DFT results

| formula | symmetry | lab value | functional | remark | result |
|---|---|---|---|---|---|
| tetragonal CdCu2SiSe4 | I-42m, #121 | - | DFT-HSE06 | - | calculated lowest direct bandgap 1.52 eV; calculated band gap with SOC 1.44 eV |
| rhombohedral ScLuN2 | R-3m, #166 | - | DFT-HSE06 | - | calculated lowest direct bandgap 1.73 eV; calculated band gap with SOC 0.80 eV |
| cubic ordered Mg0.25Hg0.75Se | P-43m, #215 | - | DFT-HSE06 | - | calculated lowest direct bandgap 0.73 eV |
| monoclinic Sr4AsI5 | C2/m, #12 | - | DFT-HSE06 | - | calculated lowest direct bandgap 2.73 eV; ρ_calc 4.09 g/cm^3; signed distance to the hull of all other phases (positive above) 6 meV atom⁻¹ |
| tetragonal SnMgK2Te4 | I-42m, #121 | - | DFT-HSE06 | - | calculated lowest direct bandgap 1.89 eV; ρ_calc 4.33 g/cm^3; signed distance to the hull of all other phases (positive above) -18 meV atom⁻¹ |
| trigonal Nb2Sr4O9 | P-3c1, #165 | - | DFT-HSE06 | - | calculated lowest direct bandgap 5.44 eV |
| zircon-type VLaO4 | - | - | DFT-HSE06 | - | calculated lowest direct bandgap 4.61 eV |
| orthorhombic ordered Mg0.4Cd0.6Se | Cmc21, #36 | - | DFT-HSE06 | - | calculated lowest direct bandgap 2.31 eV |
| tetragonal ZnLa2O4 | P42/ncm, #138 | - | DFT-HSE06 | - | calculated lowest direct bandgap 3.09 eV |
| orthorhombic Tb2TeS2 | Pnma, #62 | - | DFT-HSE06 | 4f levels left out | calculated lowest direct bandgap 0.69 eV |
| rhombohedral ordered Hg0.2Cd0.8Te | R3m, #160 | Hg0.2Cd0.8Te (alloy, F-43m): band gap = 1.05 eV (300 K, optical transmission) | DFT-HSE06 | - | calculated lowest direct bandgap 1.03 eV |
| GaS2 | P-1 | - | DFT-HSE06 | - | calculated lowest direct bandgap 2.15 eV; calculated band gap with SOC 2.15 eV; ρ_calc 2.78 g/cm^3; signed distance to the hull of all other phases (positive above) 102 meV atom⁻¹ |